Simulation summary

When tetragonal V$_{2}$OSe$_{2}$ (space group I4/mmm, #139) is calculated with DFT (r2SCAN), the bulk modulus is 37 GPa. When trigonal ZrNbMn$_{3}$Zn (space group P$\bar{3}$m1, #164) is calculated with DFT (r2SCAN), the bulk modulus is 102 GPa. When CaZrF6 (Fm-3m) is measured, the bulk modulus is 37 GPa (300 K). When cubic CaZrF6 (space group Fm-3m) is calculated with DFT (r2SCAN), the bulk modulus is 61 GPa. When cubic ZnTi$_{2}$Se$_{4}$ (space group Fd$\bar{3}$m, #227) is calculated with DFT (r2SCAN), the bulk modulus is 73 GPa. We ran r2SCAN+U+rVV10 on tetragonal Cu$_{2}$CdO$_{2}$ (space group I4$_{1}$/amd, #141) and found that its bulk modulus is 108 GPa. When tetragonal Mn$_{4}$CuGa (space group P4/mmm, #123) is calculated with DFT (r2SCAN), the bulk modulus is 96 GPa. We ran r2SCAN+U on Ac2Cu2O5 (space group P42/m) and found that its bulk modulus is 127 GPa. When orthorhombic FeRu$_{2}$ (space group Cmcm, #63) is calculated with DFT (r2SCAN), the bulk modulus is 253 GPa. We ran DFT (r2SCAN) on tetragonal LiNi$_{2}$Pd$_{9}$Te$_{2}$ (space group P4/mmm, #123) and found that its bulk modulus is 134 GPa. When AuF2 (space group Immm) is calculated with DFT (r2SCAN), the bulk modulus is 32 GPa. We ran DFT (r2SCAN) on Ba2Sb2Te5 (space group P21/c) and found that its bulk modulus is 18 GPa. We ran DFT (r2SCAN) on orthorhombic dilithium hydroxide chloride (space group Pnma, #62) and found that its bulk modulus is 24 GPa. We ran r2SCAN+U on monoclinic Be$_{3}$AlV$_{2}$O$_{8}$ (space group P2$_{1}$/m, #11) and found that its bulk modulus is 217 GPa. When monoclinic NaLaTaMoO$_{6}$ (space group P2$_{1}$, #4) is calculated with DFT (r2SCAN), the bulk modulus is 161 GPa. We ran DFT (r2SCAN) on monoclinic W$_{3}$MnCo$_{4}$B$_{4}$ (space group Pm, #6) and found that its bulk modulus is 305 GPa. We ran r2SCAN+rVV10 on orthorhombic K$_{2}$TeSe$_{2}$ (space group Cmc2$_{1}$, #36) and found that its bulk modulus is 20 GPa.